DFT results

r²SCAN run on CaFe₂N₃ (Cmc2₁) finished: largest atomic moment = 2.83 μB, magnetisation = 0.00 T, size of the spin polarisation at Fermi level = 0.00 %, lead of parallel spins over the best other order = -329 meV per magnetic atom
r2SCAN+rVV10 run on LiGeSe (P-3m1) finished: formation energy = -0.7 eV per atom
r²SCAN run on Sr₂OTe (P4/nmm) finished: density = 4.86 g/cm³, cohesive energy = 4.68 eV/atom
r²SCAN run on Ba2Al2O3(O2)2 (C2), no spin finished: density = 4.21 g/cm³, cohesive energy = 5.42 eV/atom
GGA-PBEsol run on MnFeRu₂ (Ama2) finished: density = 10.84 g/cm³, energy above competing phases = 26 meV/atom, states at Fermi level = 0.76 per eV per atom
AFQMC on cohesion (with the RPA's size correction) run on LiBe4P3 (R-3m) finished: cohesive energy by AFQMC = 3.76 eV per atom, share of the cohesive energy that comes from correlation = 36 %
r²SCAN run on Ca3Ni5 (P63/mmc), (10-10) surface finished: surface energy = 1.1 J/m²
r²SCAN run on GaSi (P3̄m1) finished: density = 3.72 g/cm³, energy above competing phases = 285 meV/atom, cohesive energy = 3.47 eV/atom, states at Fermi level = 0.27 per eV per atom
r2SCAN+U run on ZnWO3 (C2/m) finished: volume = 12 Å³ per atom
r²SCAN run on Ni3Pt2Cu3 (R-3m) finished: volume = 12 Å³ per atom
r²SCAN run on RbSiB₃ (R3̄m) finished: density = 3.51 g/cm³, cohesive energy = 4.80 eV/atom
HSE run on ZrTiO₄ (C2/c) finished: calculated band gap = 4.7 eV [measured: ZrTiO4 (alloy, Pbcn): band gap 3.65 eV (diffuse reflectance at room temperature)]
r2SCAN+U run on Na2Mn(SeO4)2·2H2O (P21/c) finished: density = 3.29 g/cm³, energy above competing phases = 1 meV/atom [measured: density 3.255 g/cm³ (X-ray density)]
r2SCAN+rVV10 run on kesterite Cu₂MgSnS₄, (112) surface plane (remark: may be polar) finished: surface energy = 0.7 J/m²
r²SCAN run on ScSiO₂N (Pna2₁) finished: volume = 9 Å³ per atom
r2SCAN+rVV10 run on Cu₄SnTe₄ (P3̄m1) finished: formation energy = -0.1 eV per atom